First-principles data

| Crystal | Space group | System | Method | Result | experiment |
|---|---|---|---|---|---|
| RbMgBi | P4/nmm | (001) surface plane | r2SCAN+rVV10 | valence band maximum below the vacuum level 2.0 eV | - |
| TaNbC$_{2}$ | P6$_{3}$/mmc | - | r2SCAN | formation energy -0.7 eV per atom | - |
| K$_{2}$La$_{5}$In$_{2}$Te$_{6}$ | P$\bar{3}$m1 | - | PBEsol | formation energy -1.3 eV per atom | - |
| SrSO$_{4}$ (strontium sulfate) | Cmcm | - | HSE06 | atomic volume 15 Å3/atom | SrSO4 (Pnma): volume 12.83 Å³/atom (diffraction) |
| Ag$_{3}$VS$_{4}$ | Pmc2$_{1}$ | - | r2SCAN+rVV10 | lowest antisite pair formation energy 2.49 eV | - |
| Cs$_{4}$La$_{3}$YSe$_{8}$ | R$\bar{3}$m | - | r2SCAN | total magnetic moment per atom 0.0 μ_B/atom | - |
| NaGdI$_{4}$ | P2/m | - | an estimate of Ce³⁺'s light (PBEsol ΔSCF and a learned potential's force constants, scaled to measurement) | predicted energy of the 5d–4f luminescence of Ce³⁺ 2.91 eV | - |
| Cs$_{6}$Cu$_{12}$ScTi$_{2}$Mo$_{2}$ReTe$_{8}$Se$_{12}$S$_{4}$ | Pm | neutral vacant Cu site (Va$_{Cu}$) | r2SCAN | change in total cell magnetization due to one vacancy 0.00 Bohr magnetons | - |